According to r²SCAN+D4, Li$_2$HfCl$_6$ [R$\bar{3}$] has an E$_f$ of -2.17 eV/atom.

According to hybrid DFT (HSE06), Ba$_6$Sc$_2$Ti$_4$O$_{17}$ [P6$_3$/mmc] has a net magnetic moment μ of 0.00 μB/atom.

In experiments on SiS2 (Ibam), the density is 2020 kg/m³, or 2.02 g/cm³ (298 K) and the cohesive energy is 4.21 eV per atom (heats of formation). According to DFT (r2SCAN), tetragonal SiS2 [I-42d] has a density ρ of 2.28 g/cm³, a signed distance to the hull of all other phases (positive above) of 22 meV/atom and an atomization energy per atom of 4.26 eV/atom.

At the DFT (r2SCAN) level, YBiW$_2$N$_6$(11$\bar{2}$0) [R3] shows a surface energy per unit area of 1.23 J/m2.

According to DFT (r2SCAN), Cs$_3$Ga$_6$IrS$_{12}$ [R3] has a density ρ of 3.10 g/cm³ and an atomization energy per atom of 3.75 eV/atom.

According to DFT (r2SCAN), MnRuIrSn [P42/mmc] has a site magnetic moment (max.) of 3.91 μ_B, a magnetisation μ$_{0M}$ of 0.00 T, an abs((N_↑ − N_↓)/(N_↑ + N_↓)) at E$_F$ of 0.00 % and a FM stabilisation energy against the most favourable competing order of -6 meV per magnetic atom.

According to r²SCAN+rVV10, Th$_2$Bi(001) [I4/mmm] has a surface energy per unit area of 0.94 J/m2.

At the py-sc-fermi, on r²SCAN+rVV10's energies with HSE06's band edges level, NaAgAl2O4 [P-3m1] (put: acceptor, on: anion, density: 19, kelvin: 700, level: hse06-edges) (remark: for the dopant alone) shows a common logarithm of the number of mobile holes per cubic centimetre at 700 K of 15.6 and a Fermi level relative to the VBM at 700 K of 0.88 eV.

According to r²SCAN+rVV10, CuHgBeAlTe4 [Pc] has a bulk modulus K of 55 GPa.

At the derived from HSE06, and from the study of self-trapping (r²SCAN, with the carrier's self-interaction removed), with any spin-orbit correction level, Ti$_2$GeO$_6$ [Ibam] shows a calculated self-trapped electron level above the VBM (any SOC correction included in the gap) of 4.12 eV.

According to DFT (r2SCAN), NaRhSi$_2$O$_6$(11$\bar{1}$) [C2/c] has a surface energy per unit area of 1.39 J/m2.

At the r²SCAN+rVV10 level, ScTe [P6$_3$/mmc] shows a bulk modulus K of 71 GPa.

At the r²SCAN+rVV10 level, TcZn3In8Sn4Sb16 [P-4m2] shows a V/N of 32.9 Å3/atom.

Experimentally, LaAsTe (Pnma) has a volume of 28.05 Å³/atom (153 K, diffraction). According to r²SCAN+rVV10, LaAsTe [P4/nmm] has a V/N of 28.2 Å3/atom.

According to DFT (r2SCAN), Ni$_6$As$_7$ [P$\bar{6}$m2] has a calculated energy band gap of 0.00 eV.

At the DFT (r2SCAN) level, Mn$_2$RhTe$_2$ [P$\bar{4}$m2] shows a V/N of 21.8 Å3/atom.

At the r²SCAN+rVV10 level, Sc$_7$C$_5$ [C2/m] shows a shear modulus of 50 GPa and a tensile modulus of 132 GPa.

At the r²SCAN+rVV10 level, KCuZrS$_3$ [Cmcm] shows a V/N of 21.1 Å3/atom.

At the DFT (r2SCAN) level, the (001) surface of Zr3O4 [I-4m2] shows a surface energy per unit area of 0.41 J/m2.

According to HSE06 with spin-orbit coupling, NaPb$_2$BiSe$_4$ [C2/m] has a HSE06 direct–fundamental gap difference including SOC of 0.14 eV and a HSE06 band gap reduction due to spin-orbit coupling of 0.61 eV.

According to DFT (r2SCAN), Zn(OH)F [Pnma] has a density ρ of 4.51 g/cm³, a signed distance to the hull of all other phases (positive above) of 25 meV/atom and an atomization energy per atom of 3.67 eV/atom.

According to DFT (r2SCAN), Ag$_3$NbSe$_4$ [P$\bar{4}$2m] (no spin) has a calculated lowest direct bandgap of 1.53 eV.

At the r²SCAN+rVV10 level, the (112) surface of Ba38LaMoBi16O16 [I4/mmm] (remark: perhaps lowered by a distortion) shows a surface energy per unit area of 0.57 J/m2.

Experiment gives Ca3Al2As4 (C2/c) a density of 3.71 g/cm³ (X-ray density, X-ray diffraction). At the r²SCAN+rVV10 level, Ca3Al2As4 [C2/c] shows a density ρ of 3.66 g/cm³, a signed distance to the hull of all other phases (positive above) of -23 meV/atom and an atomization energy per atom of 4.08 eV/atom.

At the DFT (r2SCAN) level, Tm$_{15}$Co$_{20}$Ni$_{13}$ [F$\bar{4}$3m] shows an E$_f$ of -0.27 eV/atom.

According to DFT (r2SCAN), Ba$_2$Ca(BO$_3$)$_2$ [C2/m] has a shear modulus of 38 GPa.

At the a search for hops corrected in HSE06 (with a learned potential, which alone relaxed some or all structures) level, calcite-type InBO3 [R-3c] (ion: H, by: interstitial, directions: 3) shows an energy barrier for interstitial hydrogen migration in three dimensions with the HSE06 hybrid functional of 1.08 eV.

At the DFT (r2SCAN) level, AcN$_2$ [P3$_1$21] shows an E$_f$ of -0.93 eV/atom.

According to hybrid DFT (HSE06), ordered Mg$_{0.75}$Zn$_{0.25}$O [Pmn2$_1$] (remark: or more) has a minimum vertical separation between the two lowest conduction bands near the CBM (HSE06) of 3 eV.

According to r²SCAN+rVV10, Cs$_2$TeO$_4$(112) [Pnma] has a surface energy per unit area of 0.36 J/m2.

According to DFT (r2SCAN), LiLa4Au2As8 [P1] has an E$_f$ of -1.07 eV/atom.

According to DFT (r2SCAN), La3O4 [R-3m] has a V/N of 16.9 Å3/atom.